{"formula": "Cr2BiAgO6", "sg": "Imm2", "xc": "r2SCAN meta-GGA", "atomic volume [Å³ per atom]": 10.8}
{"formula": "lithium hexachloroindate", "sg": "Fmmm", "xc": "r2SCAN meta-GGA", "atomic volume [Å³ per atom]": 21.2}
{"formula": "caesium lithium molybdate", "sg": "I-4", "xc": "r2SCAN meta-GGA", "atomic volume [Å³ per atom]": 21.7}
{"formula": "MoZr3O8", "sg": "I-42m", "xc": "r2SCAN meta-GGA", "atomic volume [Å³ per atom]": 11.1}
{"formula": "Ni3Ti3BP2", "sg": "P-62m", "xc": "r2SCAN meta-GGA", "atomic volume [Å³ per atom]": 11.7}
{"formula": "cobalt(II) antimonate", "sg": "P4_2/mnm", "xc": "r²SCAN+U", "atomic volume [Å³ per atom]": 11.3, "expt.": "volume = 11.14 Å³/atom (diffraction)"}
{"formula": "BaCu2Te2", "sg": "Pnma", "xc": "r²SCAN+rVV10", "atomic volume [Å³ per atom]": 25.3}
{"formula": "Zn5Eu", "sg": "P6/mmm", "xc": "r2SCAN meta-GGA", "atomic volume [Å³ per atom]": 17.5, "expt.": "volume = 18.42 Å³/atom (diffraction)"}
{"formula": "PbFCl-type LaOI", "sg": "P4/nmm", "xc": "GGA-PBE", "atomic volume [Å³ per atom]": 29.9, "expt.": "volume = 26.12 Å³/atom (diffraction)"}
{"formula": "PdCl3", "sg": "C2/c", "xc": "r²SCAN+rVV10", "atomic volume [Å³ per atom]": 22.1}
{"formula": "IrCoSr2O6", "sg": "C2/m", "xc": "r2SCAN meta-GGA", "atomic volume [Å³ per atom]": 12.1}
{"formula": "Pb2NiY", "sg": "Cmcm", "xc": "r2SCAN meta-GGA", "atomic volume [Å³ per atom]": 23.0}
{"formula": "IrMn3Lu2", "sg": "P6_3/mmc", "xc": "r2SCAN meta-GGA", "atomic volume [Å³ per atom]": 17.6}
{"formula": "TiVN", "sg": "P4/nmm", "xc": "r2SCAN meta-GGA", "atomic volume [Å³ per atom]": 11.0}
{"formula": "cubic rubidium hexafluorogermanate", "xc": "PBE0", "atomic volume [Å³ per atom]": 18.1, "expt.": "Rb2GeF6 (P63mc): volume = 16.35 Å³/atom (diffraction)"}
{"formula": "PdBaP2", "sg": "Cmcm", "xc": "GGA-PBEsol", "atomic volume [Å³ per atom]": 27.8}